At the PBEsol level, Sn3NO4F3 (R3) shows a lowest zone-centre optic mode frequency (negative when imaginary) of 46.10 cm-1.

According to mBEEF, tetragonal Be₂SnGeAs₄ (I4̄) (+2% biaxial strain in the (001) plane) has a calculated energy gap of 0.99 eV.

At the mBEEF level, beta-W (-1.5% biaxial strain in the (001) plane) shows an atomic volume of 15.3 Å³/atom. When unstrained W (Pm-3n) is measured, the volume is 16.42 Å³/atom (diffraction).

According to SCAN+rVV10, orthorhombic PbHgS₂ (Amm2) has a formation energy of -0.25 eV per atom.